{"compound": "CrB-type BNb", "method": "HSE06", "remark": "without LO-TO splitting", "highest zone-center phonon [cm⁻¹]": 608}
{"compound": "tetragonal Al4AsP3", "space_group": "P-4m2", "system": "+2% biaxial strain in (001), no Poisson relaxation", "method": "PBEsol", "remark": "without LO-TO splitting", "highest zone-center phonon [cm⁻¹]": 437}
{"compound": "orthorhombic CdPd5", "space_group": "Cmmm", "method": "PBEsol", "remark": "without LO-TO splitting", "highest zone-center phonon [cm⁻¹]": 213}
{"compound": "monoclinic Ca4F4STe", "space_group": "C2/m", "system": "fixed Ca4SeSF4 cell", "method": "r2SCAN", "remark": "without LO-TO splitting", "highest zone-center phonon [cm⁻¹]": 353}
{"compound": "tetragonal Ag2HgPbTe4", "space_group": "I-42m", "method": "r2SCAN", "remark": "without LO-TO splitting", "highest zone-center phonon [cm⁻¹]": 142}
{"compound": "monoclinic Sc2Se3", "space_group": "C2/m", "method": "PET-OMat-S (machine-learned potential)", "remark": "without LO-TO splitting", "highest zone-center phonon [cm⁻¹]": 291}
{"compound": "Hf2TiTe6", "space_group": "P-3m1", "system": "+2% biaxial strain in the (0001) plane, other dimensions held", "method": "r²SCAN+D3(BJ)", "remark": "without LO-TO splitting", "highest zone-center phonon [cm⁻¹]": 238}
{"compound": "RbNa2H3", "space_group": "Immm", "method": "PET-MAD-S 1.6 (machine-learned potential)", "remark": "without LO-TO splitting", "highest zone-center phonon [cm⁻¹]": 898}
{"compound": "wurtzite BP", "system": "[11-20] axis strained uniaxially by +1%", "method": "PBEsol", "remark": "without LO-TO splitting", "highest zone-center phonon [cm⁻¹]": 803, "measured": "unstrained BP (zinc blende, F-43m): highest zone-centre phonon 794 cm⁻¹ (300 K, Raman scattering)"}
{"compound": "trigonal HMgSbSr", "space_group": "P3m1", "method": "MACE-MPA-0 (machine-learned potential)", "remark": "without LO-TO splitting", "highest zone-center phonon [cm⁻¹]": 890}
{"compound": "InAl3Sb3As", "space_group": "P3m1", "method": "LDA", "remark": "without LO-TO splitting", "highest zone-center phonon [cm⁻¹]": 353}
{"compound": "rhombohedral Al3As2InSb2", "space_group": "R3m", "system": "1.5 GPa", "method": "HSE06", "remark": "without LO-TO splitting", "highest zone-center phonon [cm⁻¹]": 378}
{"compound": "monoclinic BiSbTe3", "space_group": "P2/m", "system": "1.5 GPa", "method": "r²SCAN+D3(BJ)", "remark": "without LO-TO splitting", "highest zone-center phonon [cm⁻¹]": 165, "measured": "BiSbTe3 (alloy, R-3m) at ambient pressure: highest zone-centre phonon 155.5 cm⁻¹ (Raman)"}
{"compound": "tetragonal AgK2O4Sb", "space_group": "I-4", "system": "+2% biaxial strain in (001), no Poisson relaxation", "method": "r2SCAN", "remark": "without LO-TO splitting", "highest zone-center phonon [cm⁻¹]": 689}
{"compound": "tetragonal O4PtZr", "space_group": "I4_1md", "method": "HSEsol", "remark": "without LO-TO splitting", "highest zone-center phonon [cm⁻¹]": 802}
{"compound": "monoclinic Ag3As11", "space_group": "Cm", "system": "(001)-plane biaxial strain: -1%", "method": "HSE06", "remark": "without LO-TO splitting", "highest zone-center phonon [cm⁻¹]": 284}
{"compound": "orthorhombic Pd2Ta", "space_group": "Immm", "system": "-2.25% biaxial strain in (100), no Poisson relaxation", "method": "SevenNet-l3i5 (machine-learned potential)", "remark": "without LO-TO splitting", "highest zone-center phonon [cm⁻¹]": 226}
{"compound": "Ru2Ga2Ge", "space_group": "P-3m1", "method": "HSE06", "remark": "without LO-TO splitting", "highest zone-center phonon [cm⁻¹]": 261}
{"compound": "Sc3SbSe2", "space_group": "Immm", "system": "at 0.5 GPa", "method": "LDA", "remark": "without LO-TO splitting", "highest zone-center phonon [cm⁻¹]": 292}
{"compound": "trigonal Cd3SeTe5Zn3", "space_group": "P3m1", "system": "2 GPa", "method": "r2SCAN", "remark": "without LO-TO splitting", "highest zone-center phonon [cm⁻¹]": 228}
{"compound": "monoclinic BrCl2Ga", "space_group": "C2/m", "system": "6 GPa", "method": "rVV10", "remark": "without LO-TO splitting", "highest zone-center phonon [cm⁻¹]": 432}
{"compound": "tetragonal Ba4Hf3O10", "space_group": "I4/mmm", "system": "+1.5% [100]/[001] shear strain", "method": "PBEsol", "remark": "without LO-TO splitting", "highest zone-center phonon [cm⁻¹]": 709}
{"compound": "rhombohedral Al2N5Sc2Y", "space_group": "R3m", "method": "r2SCAN", "remark": "without LO-TO splitting", "highest zone-center phonon [cm⁻¹]": 720}
{"compound": "InAl3P3Bi", "space_group": "P3m1", "method": "r2SCAN", "remark": "without LO-TO splitting", "highest zone-center phonon [cm⁻¹]": 439}
{"compound": "GdCuMnGe2", "space_group": "I-4m2", "system": "-2.4% biaxial strain in the (100) plane", "method": "SevenNet-l3i5 (machine-learned potential)", "remark": "without LO-TO splitting", "highest zone-center phonon [cm⁻¹]": 230}
{"compound": "AuScTe2", "space_group": "I-42d", "method": "SOGGA", "remark": "without LO-TO splitting", "highest zone-center phonon [cm⁻¹]": 242}
{"compound": "tetragonal F4K2Nb", "space_group": "I4/mmm", "method": "PBEsol", "remark": "without LO-TO splitting", "highest zone-center phonon [cm⁻¹]": 514}
{"compound": "cubic Cl6GeKLi", "space_group": "F-43m", "method": "r2SCAN", "remark": "without LO-TO splitting", "highest zone-center phonon [cm⁻¹]": 326}
{"compound": "orthorhombic Ge2Ru", "space_group": "Pnnm", "system": "fixed PtGe2 cell", "method": "r2SCAN", "remark": "without LO-TO splitting", "highest zone-center phonon [cm⁻¹]": 346}
{"compound": "rhombohedral B3Nb", "space_group": "R-3m", "system": "fixed MoB3 cell", "method": "HSE06", "remark": "without LO-TO splitting", "highest zone-center phonon [cm⁻¹]": 912}
{"compound": "Hg4S3Te", "space_group": "Amm2", "method": "r2SCAN", "remark": "without LO-TO splitting", "highest zone-center phonon [cm⁻¹]": 260}
{"compound": "tetragonal Au3LaLuSc", "space_group": "I4/mmm", "method": "r2SCAN", "remark": "without LO-TO splitting", "highest zone-center phonon [cm⁻¹]": 186}